## Al4 As2 B3 Ga3 P8 (#8)
DFT-PBEsol results
remark: doubtful: it relaxed to a cell whose proportions differ from the given one's by over 8%
volume: 18 Å³/atom

## Mo3 W4 (#12)
DFT (r2SCAN) results
volume: 16 Å³/atom

## Hf2 Se8 Ta1 Ti1 (#12)
rev-vdW-DF2 results
volume: 23 Å³/atom

## Cr1 Cs4 S4 (#121)
DFT-PBEsol results
volume: 35 Å³/atom

## Ca4CoNiO6 (C2/m)
DFT-PBEsol results
volume: 12 Å³/atom

## MnFePt2Ni8 (C2/m)
r2SCAN+rVV10 results
volume: 12 Å³/atom

## Pd2Si (Fm-3m)
DFT (r2SCAN) results
volume: 15 Å³/atom
lab value: Pd2Si (P-62m): volume 13.94 Å³/atom (diffraction)

## ordered Mg0.75Zn0.25O (#6)
SevenNet-0 (machine-learned potential) results
volume: 12 Å³/atom

## Cr1 Mo1 Pt6 (#187)
TM results
volume: 15 Å³/atom

## Hf2TiN (Immm)
r2SCAN+D3(BJ)-ATM results
volume: 16 Å³/atom

## Ir4 Sb4 Sc1 Ta2 Y1 (#6)
PET-OMAD-S (machine-learned potential) results
volume: 21 Å³/atom

## Al1 Cu5 Ni2 Pt2 (#5)
EAM (force field) results
volume: 12 Å³/atom

## SnSi4 (Imm2)
GFN1-xTB (tight binding) results
volume: 24 Å³/atom

## La3Pt4Zn3Cd (Cm)
PET-OMAD-S (machine-learned potential) results
volume: 21 Å³/atom

## Au4 Ca3 Sc1 (#123)
DFT (r2SCAN) results
volume: 22 Å³/atom

## Hf4Ni2AsP (P-1)
hybrid DFT (HSE06) results
volume: 17 Å³/atom

## As2 Ba3 Be3 H3 P1 (#146)
SevenNet-l3i5 (machine-learned potential) results
volume: 19 Å³/atom

## Au5 Cu4 Mg1 (#123)
DFT (r2SCAN) results
volume: 15 Å³/atom

## S1 Se1 W1 (#62)
rVV10 results
volume: 20 Å³/atom

## Al2 Te5 (#87)
PET-OMat-S (machine-learned potential) results
volume: 34 Å³/atom

## At2 Pb1 (#186)
r2SCAN+rVV10 results
volume: 45 Å³/atom

## Ba1 Ga1 Ge1 Pb1 Pt1 (#39)
PET-OMAD-S (machine-learned potential) results
volume: 24 Å³/atom

## Al1 Ga1 Li2 Se4 (#7)
PET-OMat-S (machine-learned potential) results
volume: 24 Å³/atom

## Ba2 Ga1 In1 Sn2 Sr1 (#1)
DFT-PBEsol results
volume: 34 Å³/atom